DFT results

At the MACE-MPA-0 (machine-learned potential) level, Zr2AlRu3 (P-3m1) shows a G$_{VRH}$ of 100.8 GPa, an isotropic Young's modulus in the Voigt–Reuss–Hill (VRH) scheme of 258.6 GPa, a highest Γ-point phonon frequency of the simulation cell of 270.6 cm⁻¹, a mixing enthalpy with respect to Pm$\bar{3}$m ZrRu and Pm$\bar{3}$m AlRu of -36.43 meV atom⁻¹, a ν (Hill average) of 0.283 and a speed of sound (longitudinal, polycrystalline) of 6.170 km/s. According to r2SCAN+rVV10, a sheet of tetragonal FeS (P4/nmm, No. 129) (1 layer) has a work function Φ of 4.90 eV. At the r2SCAN level, a neutral indium vacancy defect (VIn) (site 1 of 2) in trigonal In$_2$AlN$_3$ (P3m1, No. 156) (24-atom cell) (remark: doubtful) shows a largest atomic spin magnetic moment of 0.554 μ_B. At the optB88-vdW level, ZrTiSi2 (Pmn21) shows a density of states within about 0.2 eV of the Fermi energy of 0.303 states/eV per atom. At the PBE0@PBE level, a sheet of monoclinic ordered Hf$_{0.5}$Zr$_{0.5}$Se$_2$ (C2/m, No. 12) (2 layers) (remark: doubtful: the step to a band edge, which was taken from another method's bands, may not hold here) shows a computed E$_g$^dir of 1.781 eV. According to LDA, the (001) facet of cubic MnGe (P2$_1$3, No. 198) (9.4 Å film) has a net magnetic moment μ of 0.85 μB/atom. At the GLLB-SC level, trigonal TiO$_2$ (P3$_1$21, No. 152) shows a computed E$_g$^dir of 5.947 eV. Experiment gives TiO2 (anatase, I41/amd) a smallest direct gap of 3.98 eV (experiment quoted from earlier work). At the MACE-MPA-0+D3(BJ) (machine-learned potential) level, a sheet of hexagonal MoSSe (P6$_3$mc, No. 186) (1 layer) shows a cleavage energy E$_{cl}$ of 0.53 J m⁻². At the rev-vdW-DF2 level, hexagonal Ti$_4$ZnSnN$_2$ (P$\bar{6}$m2, No. 187) shows a density of states within about 0.4 eV of the Fermi energy of 0.533 states/eV per atom. At the PBEsol level, the (100) facet of tetragonal LiFeAs (P4/nmm, No. 129) (7.6 Å film) shows a density of states within about 0.2 eV of the Fermi energy of 0.710 states/eV per atom, a spin polarization near E$_F$ of -30.81 % and a largest atomic spin magnetic moment of 2.123 μ_B. According to PBE, fergusonite YNbO$_4$ has a one-third of the trace of the high-frequency dielectric tensor of 4.764 and an orientationally averaged refractive index in the long-wavelength limit of 2.183. At the WC level, the (11$\bar{2}$0) facet of rhombohedral ordered Cd$_{0.5}$Zn$_{0.5}$S (R3m, No. 160) (8.0 Å film) shows a valence band maximum below the vacuum level of 6.02 eV. At the PBEsol level, CuAu-ordered AlGaAs2 (P-4m2) (remark: doubtful: it includes the strain energy of another functional's geometry) shows a mixing enthalpy with respect to F$\bar{4}$3m AlAs and F$\bar{4}$3m GaAs of 4.115 meV atom⁻¹. According to PBEsol+D3(BJ), Se substituting for Cl in LiCl (Immm) (under +1.5% of biaxial strain in the (110) plane, 1 in 27) has a computed maximum bandgap in the neighbourhood of the Fermi energy of 4.564 eV and a computed E$_{gap}$ (HOMO-LUMO) of 0.200 eV. When undoped LiCl (NaCl structure, Fm-3m) is measured, the band gap is 9.5 eV (approximate value). According to LAK, tetragonal ordered InSb$_{0.5}$As$_{0.5}$ (P$\bar{4}$m2, No. 115) has a highest Γ-point phonon frequency of the simulation cell of 188.8 cm⁻¹ and a mixing enthalpy with respect to F$\bar{4}$3m InAs and F$\bar{4}$3m InSb of 28.14 meV atom⁻¹. According to PBEsol, the (100) facet of orthorhombic In$_2$GaAs$_3$ (Imm2, No. 44) (4.3 Å film) (remark: doubtful: it includes the strain energy of another functional's geometry) has a γ$_{surf}$ of 0.51 J m⁻². At the optB88-vdW level, the (11$\bar{2}$0) facet of hexagonal SrLa (P$\bar{6}$m2, No. 187) (11.6 Å film) shows a work function Φ of 1.43 eV. According to PBE, the (100) facet of orthorhombic FeCoNi (Imm2, No. 44) (6.2 Å film) has a net magnetic moment μ of 1.74 μB/atom. At the PBEsol level, rhombohedral ordered AlAs$_{0.2}$Sb$_{0.8}$ (R3m, No. 160) shows a volume per atom of 28.0 Å3/atom. According to PBE, GeSn2SiO8 (Imm2) has a one-third of the trace of the high-frequency dielectric tensor of 4.402 and an orientationally averaged refractive index in the long-wavelength limit of 2.098. According to PET-OMat-S (machine-learned potential), cubic HfZr$_3$Pt$_4$Ge$_4$ (P$\bar{4}$3m, No. 215) has a G$_{VRH}$ of 56.58 GPa, an isotropic Young's modulus in the Voigt–Reuss–Hill (VRH) scheme of 149.8 GPa, a highest Γ-point phonon frequency of the simulation cell of 230.2 cm⁻¹, a mixing enthalpy with respect to F$\bar{4}$3m ZrPtGe and F$\bar{4}$3m HfPtGe of -0.528 meV atom⁻¹, a ν (Hill average) of 0.324 and a speed of sound (longitudinal, polycrystalline) of 4.524 km/s. At the r2SCAN+rVV10 level, a substitutional lead impurity at the silver site (PbAg) (8-fold site) in hessite (Ag$_2$Te) (12.5% Pb) shows a computed E$_{gap}$ (HOMO-LUMO) of 0.000 eV. According to rev-vdW-DF2, a sheet of YCl (R-3m) (1 layer) has a work function Φ of 4.97 eV. According to rev-vdW-DF2, rhombohedral SrSbSe$_3$ (R$\bar{3}$, No. 148) (remark: doubtful: it includes the strain energy of another functional's geometry) has a ΔH$_f$ of -0.74 eV per atom. According to PBE, tetragonal ordered In$_{0.5}$Ga$_{0.5}$N (P$\bar{4}$m2, No. 115) has a volume per atom of 13.8 Å3/atom. According to r2SCAN+D3(BJ), a sheet of InSb2S4Cl (C2/m) (2 layers) has an EA of 4.26 eV. According to PBE, a neutral Ta vacancy in TaTi3Si2Ge2 (Pmmm) (32-atom cell, from the pure elements) has a formation energy of 0.98 eV. At the r2SCAN level, the (100) surface of GaAl2Sb2As (Imm2) (4.3 Å film) shows a mean NN distance of 2.479 Å, a z$_{max}$ − z$_{min}$ of the slab's atomic positions of 2.855 Å and a minimum interatomic distance of 2.393 Å. According to HSE06, rhombohedral Al$_2$CTe (R3m, No. 160) has a computed energy gap of 0.50 eV. At the SevenNet-0 (machine-learned potential) level, the (001) facet of orthorhombic Hf$_3$C$_2$N (Immm, No. 71) (14.5 Å film) shows a γ$_{surf}$ of 3.21 J m⁻². At the r2SCAN level, a substitutional silver impurity at the cadmium site (AgCd) in monoclinic ordered CdAs$_{0.5}$P$_{1.5}$ (C2, No. 5) (1 in 8) shows a substitutional energy of 1.17 eV. At the PBEsol level, a neutral aluminum vacancy defect (VAl) in trigonal ordered Al$_{0.25}$Ga$_{0.75}$N (P3m1, No. 156) (32-atom cell) (remark: doubtful: the moment doesn't fit the electron count, so bands are partly filled on this k-mesh) shows a computed maximum bandgap in the neighbourhood of the Fermi energy of 1.131 eV and a computed E$_{gap}$ (HOMO-LUMO) of 0.000 eV. Measurements on Al0.25Ga0.75N (alloy, P63mc) find a band gap of 3.95 eV (film, 106 nm, 300 K, spectroscopic ellipsometry).